Calculated properties

cesium copper chloride (CsCu2Cl3) in Cmcm; r2SCAN+rVV10; V/N 24.7 Å³ per atom; vs experiment: volume 26.35 Å³/atom (diffraction)
sodium scandium niobium oxide (NaSc2NbO6) in R3; r2SCANh; net spin moment 0.00 μB/atom
Rb-Ca-Bi compound RbCaBi in P4/nmm; r2SCAN+rVV10; calculated E_gap 1.41 eV
sodium chromium titanium oxide (NaCrTiO4) in P2/m; LDA; V/N 11.1 Å³ per atom
NaAlB2O5 in P21; r2SCAN; mass density 2.51 g/cm3; energy relative to the most stable decomposition products 41 meV per atom; E_coh 6.18 eV/atom
CrBr2F in Immm; r2SCAN+rVV10; calculated minimum direct energy gap 1.84 eV
EuGeSi in P-3m1; r2SCAN; mass density 6.26 g/cm3; energy relative to the most stable decomposition products 21 meV per atom; E_coh 4.15 eV/atom; electronic DOS g(EF) 0.24 per eV per atom
Co2TiGa in Fm-3m; a learned potential, Reuss's bound at 300 K, on a structure that the potential relaxed and DFT didn't; Reuss bulk modulus at 300 K from a machine-learning interatomic potential 173.8 GPa